Within r2SCAN, chalcopyrite copper aluminium disulphide is found to have an a-axis length of 5.295 angstrom, a unit-cell edge length c of 10.48 angstrom, a crystallographic density D_x of 3.497 g cm⁻³ and an average nearest-neighbor distance ⟨d_NN⟩ of 2.274 angstrom. Measurements on it find a = 5.323 Å and a density of 3.47 g/cm³ (chalcopyrite). YFeOSe2 [C2/m] was studied in r2SCAN, where its theoretical band gap E_g equals 0.00 eV. Within r2SCAN, MgLa2Al [Fm-3m] is found to have a N(E) within ~0.2 eV of E_F of 0.760 states/eV per atom, an average v_F of 2.596 10⁵ m/s, a VRH shear modulus G of 26.37 GPa, a Hill Young's modulus E_H of 65.37 GPa, an elastic stiffness coefficient c11 of 59.07 GPa and an elastic stiffness coefficient c12 of 33.19 GPa. MgRuAl [Pmmm] was studied in PBEsol, where its N(E) within ~0.4 eV of E_F equals 0.514 states/eV per atom, its spin polarization P close to the Fermi level equals -2.41 % and its maximum spin magnetic moment on a single atom equals 0.191 μB. Within PBEsol, KLaTe2 [R-3m] is found to have a VRH shear modulus G of 15.40 GPa, a Hill Young's modulus E_H of 38.78 GPa, an elastic stiffness coefficient c11 of 52.35 GPa, an elastic stiffness coefficient c12 of 15.31 GPa, an elastic stiffness coefficient c13 of 17.73 GPa and an elastic stiffness coefficient c33 of 37.36 GPa. Within r2SCAN, ordered LaCuGe0.5Sn0.5 [P3m1] (constrained to the Y2Cu2GeSn lattice) is found to have a theoretical band gap E_g of 0.00 eV. Within r2SCAN, MgGa2O3Se [P1] (remark: without LO-TO splitting) is found to have a highest optical phonon frequency at Γ of 674 cm⁻¹. ZrNbZn [I4mm] was studied in r2SCAN+SOC, where its atomic volume equals 18.2 Å3/atom.